DFT results

Formula	Space group	Case	Method	Calculated bandgap [eV]	expt.
NbMo2ReS8	-	sheet	DFT (PBE)	1.0	-
zinc-blende InSb	F-43m	+2.4% uniaxial strain along [111], other dimensions held	hybrid DFT (HSE06)	0.0	unstrained InSb (sphalerite, F-43m): band gap 0.17 eV (300 K, direct)
SiO$_{2}$	P6$_{2}$22	-3% biaxial strain in the (0001) plane	HSE06@PBE	7.4	unstrained SiO2 (quartz, P3121): band gap 9.0 eV (approximate)
Sr2CaMoO6	I4/m	-	HSE06@PBE	4.2	Sr2CaMoO6 (P21/c): optical gap 2.7 eV (at room temperature, from the onset of optical absorption)
zinc-blende GaAs	F-43m	-1.2% biaxial strain in the (110) plane	DFT (PBEsol)	0.2	unstrained GaAs (F-43m): band gap 1.42 eV (300 K, bulk)
VS2	-	sheet, +3% uniaxial strain in its plane, at right angles to a shortest lattice vector	DFT (PBE)	0.0	-
ZnSrBaAs$_{2}$	P3m1	-	HSE06+D3(BJ)	0.0	-
beta-Li2SO4	P21/c	-3% uniaxial strain along [010], other dimensions held	HSE06@PBE	8.1	-